Crystal, Space group, Case, Method, Remark, Calculated electronic band gap [eV], experimental value
Sc2AgGeN4, "P-6m2, No. 187", -, vdW-DF-C09, -, 0.0, -
tin tungsten oxide (SnWO5), "Pm, No. 6", under biaxial strain of -1.5% in the (001) plane, DFT-PBE, -, 0.6, -
hafnium niobium oxide (HfNbO4), "P-4m2, No. 115", under biaxial strain of +1% in the (001) plane, rev-vdW-DF2, -, 0.0, -
bismuth tetroxide, "P4_2/mnm, No. 136", -, DFT (LDA), -, 0.0, "BiO2 (monoclinic, C2/c): optical gap = 2.0 eV (powder, UV-Vis diffuse reflectance)"
TeMoO6, P4/mbm, -, HSE06@PBE, -, 2.1, -
SrPbBr4, P4/nmm, at 4 GPa, hybrid DFT (HSE06), -, 3.1, -
scandium yttrium nitride (ScYN2), "P3m1, No. 156", -, DFT (r2SCAN), -, 1.6, -
Cd3In2SnO8, Cm, +1.6% biaxial strain in the (010) plane, DFT-PBE, -, 0.2, -
lanthanum silver lead antimonide (LaAgPbSb), "P4/nmm, No. 129", under biaxial strain of +3% in the (110) plane, DFT (LDA), -, 0.0, -
indium aluminum phosphide (In5AlP6), "P-4m2, No. 115", pressure: 6 GPa, HSE06@PBE, -, 2.1, -
MgSnSb2, Ima2, -, LAK, -, 0.0, -
BeIBr, Ima2, -, GW (G0W0 from PBEsol), -, 6.4, -
Pb2ZrTiO6, P4/mmm, at 2.5 GPa, hybrid DFT (HSE06), -, 2.9, -
CaCNSb, "R3m, No. 160", pressure: 1.5 GPa, DFT-PBE, doubtful: the gap is so narrow that the bands may be crossed or inverted, 0.1, -
FeTeSe, "Pmn2_1, No. 31", +0.75% uniaxial strain parallel to [010], B3LYP, -, 1.7, -
epsilon-iron monosilicide, "P2_13, No. 198", -, hybrid DFT (HSE06), "doubtful: the step to a band edge, which was taken from another method's bands, may not hold here", 1.4, band gap = 0.06 eV (electrical transport)
w-boron nitride, -, pressure: 8 GPa, GW (G0W0 from PBE), -, 6.7, "BN (hexagonal, P63/mmc) at ambient pressure: band gap = 6.4 eV (approximate)"
MgGeO2, "P4/nmm, No. 129", in the MgSnO2 lattice, HSE06@PBE, -, 2.2, -
Ge2SbGaSe5, "P3m1, No. 156", -, hybrid DFT (HSE06), -, 0.4, -
indium gallium nitride (In3GaN4), "C2/m, No. 12", -, HSE06@PBE, -, 1.2, -
RbAlO2, Fd-3m, -, HSE06@PBE, -, 5.0, -
HfF2I2, "Cmmm, No. 65", -, PBE+D3(BJ), -, 1.4, -
cubic LAO, "Pm-3m, No. 221", under biaxial strain of +0.75% in the (001) plane, HSE06@PBE, -, 5.0, "unstrained LaAlO3 (perovskite, R-3c): band gap = 5.6 eV"
HfTi2N3, C2/m, -1.5% biaxial strain in the (001) plane, DFT-PBE, -, 0.0, -
In4B4As3Sb5, "Pmm2, No. 25", -, DFT-PBEsol, -, 0.0, -
SiPt, "I-4m2, No. 119", -, DFT (LDA), -, 0.0, "SiPt (phase not stated): band gap = 0 eV (metallic, no gap)"
wurtzite ZnSe, P63mc, "+1.5% biaxial strain in the (0001) plane, other dimensions held", DFT-PBEsol, -, 1.2, "unstrained ZnSe (wurtzite, P63mc): band gap = 2.8 eV"
Sn4SSe3, "Pm, No. 6", -, GW (G0W0 from PBEsol), -, 0.9, "Sn4SSe3 (alloy, Pnma): band gap = 0.94 eV (300 K)"
paraelectric LN, -, under biaxial strain of -1.5% in the (0001) plane, HSE06@PBE, -, 4.7, unstrained LiNbO3 (R3c): band gap = 3.88 eV (UV absorption edge)
sodium zinc hafnium oxide (Na2ZnHfO4), "C2/m, No. 12", strained +2.4% in shear between [010] and [100], PBE0, -, 5.4, -
rock-salt potassium bromide, "Fm-3m, No. 225", -, GW (G0W0 from PBE), -, 7.0, "band gap = 7.4 eV (rock salt, mostly low-temperature values)"
Ga3Al3NAs5, "Pm, No. 6", "+2.4% [001] uniaxial strain, lateral dimensions fixed", DFT-PBEsol, -, 0.0, -